* Mg2Zn5O7 in Imm2, No. 44, neutral V_Zn (site 3 of 3), 28-atom cell: MS-PBEl calculated largest gap near EF 1.206 eV, calculated E_LUMO − E_HOMO 0.000 eV
* BaPdO3 (10-10) in P63mc, No. 186, 4.9 Å film: DFT (LDA) calculated bandgap energy 1.18 eV
* HfZrSe2Te2 in P3m1, neutral Hf vacancy (next to 6 Te), 48-atom cell: optB86b-vdW (remark: doubtful: the cell, or its vacuum, may be too small for this result) density of states N(E) averaged over approximately EF ± 0.4 eV 0.311 states/eV per atom
* TaMo in P4/nmm: DFT (LDA) density of states N(E) averaged over approximately EF ± 0.2 eV 0.657 states/eV per atom
* La8PtGe5 in I-4, No. 82, In_Ge (site 2 of 2), 1 in 10: DFT-r2SCAN calculated E_LUMO − E_HOMO 0.000 eV
* Pb4SnS4Se in Imm2, (010) surface, 11.8 Å film: DFT-PBEsol CBM depth below vacuum 3.42 eV
* Sc5Pd4Au (110) in P4/mmm, No. 123, 9.2 Å film: DFT-PBEsol work function 3.59 eV
* Na3AlAs2 in Ibam, neutral As vacancy, 48-atom cell: DFT (LDA) calculated largest gap near EF 0.558 eV, calculated E_LUMO − E_HOMO 0.030 eV
* Ti3Pd2Al2 in R-3m, neutral Al-on-Ti antisite (next to 6 Al, 4 Pd and 4 Ti), 28-atom cell, from the pure elements: SOGGA (remark: doubtful: it includes the strain energy of another functional's geometry) ΔEf -0.57 eV
* Ta6Fe7 in R-3m, (10-11) surface, 8.2 Å film: EAM (force field) surface energy 2.58 J/m2
* Mg2ZnS2Se in Cmc21, No. 36, Cu_Zn, 1 in 8: DFT-PBEsol substitutional energy 1.98 eV
* MgScPt in Pnma, No. 62: DFT-PBEsol formation energy per atom -0.86 eV per atom
* GeSe2 in I-42d, No. 122, Sc_Ge, 1 in 10: revTPSS (remark: doubtful: it includes the strain energy of another functional's geometry) substitutional energy -1.56 eV
* padmaite (PdBiSe), (001) surface, 9.6 Å film: DFT-r2SCAN work function 4.53 eV
* CdHg3Se2Te2 in R3m, (11-20) surface, 6.7 Å film: DFT (LDA) CBM depth below vacuum 4.41 eV
* RhNi4Cu4 (100) in I4/mmm, No. 139, 7.6 Å film: r²SCAN+rVV10 surface energy 2.38 J/m2
* NiSeS (001) in P213, No. 198, 11.3 Å film: DFT-r2SCAN density of states N(E) averaged over approximately EF ± 0.2 eV 0.651 states/eV per atom
* Pt6Cu5Sb, (001) film, about 12 Å thick (on the ordered crystal's own axes): DFT-HSE06 calculated bandgap energy 0.00 eV
* CoNbGe2 (100) in P4/nmm, No. 129, 7.4 Å film: PET-OMat-S (machine-learned potential) surface energy 1.72 J/m2
* ordered In0.6Al0.2Ga0.2P in Pm, No. 6: AM05 (remark: doubtful: it includes the strain energy of another functional's geometry) energy of mixing ΔE_mix (reference states: In3Al2P5 and In3Ga2P5, both in space group R3m) 0.694 meV per atom
* NbNiSn (110) in F-43m, No. 216, 8.4 Å film: optB86b-vdW (remark: doubtful: it includes the strain energy of another functional's geometry) surface energy 1.63 J/m2
* CsVS2O8 in P-3, No. 147, neutral H_i, 36-atom cell: PBE0-1/3 (remark: doubtful) calculated largest gap near EF 3.335 eV
* HgTl2SnI4 (010) in C2/m, No. 12, 4.6 Å film: DFT-r2SCAN CBM depth below vacuum 3.15 eV
* Ca2Bi2O4IBr in Pm: r²SCAN50 calculated bandgap energy 6.63 eV
* hexagonal ZnIn2S4 in P63mc, No. 186, neutral V_S (next to 3 In and 1 Zn), 42-atom cell, from the pure elements: PET-OMat-S+D3(BJ) (machine-learned potential) ΔEf 1.98 eV
* ordered Hf4.5Ti0.5N2 in P-1, No. 2, close pair: r²SCAN-L (remark: doubtful: it includes the strain energy of another functional's geometry) pair interaction energy E_int (negative values indicate attraction) -0.027 eV
* CoRu2PtNi3 in Imm2, No. 44: DFT-PBEsol formation energy per atom 0.09 eV per atom
* LaTl5Te4 (110) in C2/m, No. 12, 8.9 Å film: HSE12 calculated minimum direct band gap 1.958 eV
* A-site-ordered perovskite LaCr4Cu3O12: DFT-r2SCAN (remark: doubtful) density of states N(E) averaged over approximately EF ± 0.4 eV 0.331 states/eV per atom, spin polarization near the Fermi level 64.88 %, max. atomic spin moment ms 2.020 μ_B [experimental value: ordered moment 1.6 μB (for Cr, 5 K, neutron powder diffraction)]
* AuSn3Sb2 in I4/mmm, No. 139, neutral V_Sb, 30-atom cell, from the pure elements: PET-OMat-S (machine-learned potential) ΔEf 0.32 eV
* BaO6Cl2 in Fdd2, (010) surface, 10.0 Å film: DFT-HSE06 CBM depth below vacuum 1.04 eV
* PtNi2Cu3 (010) in Cm, No. 8, 6.5 Å film: DFT-PBEsol density of states N(E) averaged over approximately EF ± 0.2 eV 1.060 states/eV per atom, spin polarization near the Fermi level -46.47 %, max. atomic spin moment ms 0.558 μ_B